| Formula | Symmetry | System | Method | Remark | Result | experiment |
|---|---|---|---|---|---|---|
| In3GaPAs3 | Cm | (010) surface, 6.3 Å film | PBEsol+D3 | - | calculated smallest direct gap 0.768 eV | - |
| (0 1 0)-oriented monoclinic Cu1 Ge1 O3 surface | P2₁/c | thickness t = 6.8 Å | DFT-HSE06 | doubtful: two programs disagree under PBEsol | net magnetic moment 0.20 μB/atom | - |
| monoclinic Ca1 Cr2 Se4 | P2/m | - | DFT-HSE06 | - | calculated widest gap near the Fermi level 1.005 eV; calculated gap between filled and empty levels 1.005 eV; largest spin moment on one atom 3.185 μB | - |
| hcp Sn | P63/mmc | (11-20) surface, 10.1 Å film | DFT-r2SCAN | - | mean distance to the nearest neighbour 3.125 Å; distance between the film's outermost nuclei 7.767 Å; shortest distance between two atoms 3.075 Å | - |
| HfTiS2Se2 | P2/m | sheet, 2 layers | rev-vdW-DF2 | - | work function 5.72 eV | - |
| ilmenite-type MgGeO₃ | - | Sn_{Mg}, 1 of 8 replaced | DFT-r2SCAN | - | calculated widest gap near the Fermi level 2.710 eV; calculated gap between filled and empty levels 1.964 eV | undoped MgGeO3 (Pbca): optical gap = 5.68 eV (polycrystal, 295 K, diffuse reflectance) |
| tetragonal Be2 S1 Se4 Zn3 | I4̄m2 | - | r²SCAN+rVV10 | - | volume 19.6 Å³/atom | - |
| Ta5Co | Cmmm | (010) surface, 13.3 Å film | DFT-r2SCAN | - | mean distance to the nearest neighbour 2.658 Å; distance between the film's outermost nuclei 11.09 Å; shortest distance between two atoms 2.514 Å | - |
| elpasolite K₂LiAlH₆ | - | neutral V_{Li}, 40-atom simulation cell | DFT-r2SCAN | - | mean outward shift of the defect site's first shell of neighbours 0.088 Å; largest shift of a host atom 0.088 Å | - |
| monoclinic Hf4 S10 Zr1 | C2/m | As_{S} (site 1 of 5), doped with 10% arsenic | r²SCAN+D3(BJ) | - | calculated widest gap near the Fermi level 0.286 eV; calculated gap between filled and empty levels 0.000 eV | - |
| (112̄0)-oriented trigonal Ge1 Pd1 Pt1 surface | P3m1 | thickness t = 8.1 Å | DFT-PBEsol | - | surface energy 1.57 J/m2 | - |
| monoclinic Hf1 S6 Se2 Zr3 | P2/m | Ta_{Zr} (site 3 of 3), 1 of 6 replaced | DFT-PBEsol | doubtful: the moment doesn't fit the electron count, so bands are partly filled on this k-mesh | net spin moment of the cell 0.536 μB; largest spin moment on one atom 0.319 μB | - |
| (0 1 0)-oriented orthorhombic Ca1 Sr5 Zn6 surface | Cmmm | thickness t = 8.0 Å | DFT-PBEsol | - | work function 2.76 eV | - |
| triclinic C6 Hf3 Nb1 Ta2 | P1̄ | - | DFT-r2SCAN | - | lattice constant a 3.212 Å; lattice constant b 5.581 Å; lattice constant c 8.497 Å | - |
| tetragonal Al1 Au14 Mg1 | P4/mmm | neutral V_{Au} (site 3 of 5), 32-atom supercell, referenced to the pure elements | DFT-HSE06 | doubtful: it includes the strain energy of another functional's geometry | formation energy 0.57 eV | - |
| orthorhombic Ag1 Al5 Cu1 Pt1 | Cmcm | - | EAM (force field) | - | transverse speed of sound in a polycrystal 2.534 km/s; elastic Debye temperature 338.2 K | - |
| tetragonal Hg1 Mg1 Se2 | I4̄2d | - | SevenNet-0 (machine-learned potential) | - | volume 29.0 Å³/atom | - |
| Ti4WCo3 | P4/mmm | (110) surface, 4.3 Å film | MACE-MPA-0 (machine-learned potential) | - | surface energy 1.96 J/m2 | - |
| hexagonal Ga3 Rh1 Ti2 | P6₃/mmc | Pb_{Ga} (11-fold site), 1 of 18 replaced | r²SCAN+SOC | - | density of states within about 0.4 eV of the Fermi level 0.557 states/eV per atom | - |
| monoclinic C4 Ti2 V3 | C2/m | - | DFT-HSE06 | - | calculated band gap 0.00 eV | - |
| cubic Cu7 La1 O12 | Im3̄ | neutral Oᵢ, 40-atom supercell, referenced to the pure elements | DFT-r2SCAN | - | formation energy 2.63 eV | - |
| (1 0 0)-oriented orthorhombic Co1 Ti1 surface | Pnma | thickness t = 5.2 Å | DFT-HSE06 | doubtful: it includes the strain energy of another functional's geometry | surface energy 2.50 J/m2 | - |
| (1 0 0)-oriented monoclinic Cl3 Rb1 Sn1 surface | P2₁/m | thickness t = 16.5 Å | DFT-HSE06 | - | mean distance to the nearest neighbour 2.669 Å; distance between the film's outermost nuclei 15.15 Å; shortest distance between two atoms 2.473 Å | - |
| PtSnS | Pca21 | (100) surface, 6.1 Å film | DFT-HSE06 | - | surface energy 0.58 J/m2 | - |
| orthorhombic Fe1 Hf1 Zr2 | Cmc2₁ | - | DFT-r2SCAN | - | formation energy 0.00 eV/atom | - |
| triclinic Ga3 Pd1 Sr3 | P1̄ | neutral V_{Pd}, 28-atom supercell, referenced to the pure elements | DFT-PBEsol | - | formation energy 1.98 eV | - |
| AuIn2 | Fm-3m | - | MGGAC | - | density of states within about 0.4 eV of the Fermi level 0.328 states/eV per atom | - |
| tetragonal Co1 Pt1 | P4/nmm | - | DFT-HSE06 | doubtful: the cells may be in different spin or electronic states, so their differences needn't come from the stated change | net magnetic moment 1.30 μB/atom | Co1 Pt1 (tetragonal, P4/mmm): saturation moment per atom = 1.18 μB (low temperature) |
| TiCuAl5 | R3m | neutral O interstitial, 28-atom cell | DFT-HSE06 | - | density of states within about 0.4 eV of the Fermi level 0.437 states/eV per atom | - |
| La3Cu | Imm2 | - | r²SCAN+SOC | doubtful: it includes the strain energy of another functional's geometry | formation energy -0.03 eV/atom | - |
| (0 0 1)-oriented monoclinic Au6 In3 Sb2 surface | P2₁/c | thickness t = 4.9 Å | OFR2 | doubtful: the cells may differ in a second way, such as a distortion that only some of them made, so their differences needn't come from the stated change | density of states within about 0.2 eV of the Fermi level 0.277 states/eV per atom | - |
| monoclinic Hg4 S3 Se1 | Pm | - | r²SCAN+D3(BJ) | - | bulk modulus 24 GPa | - |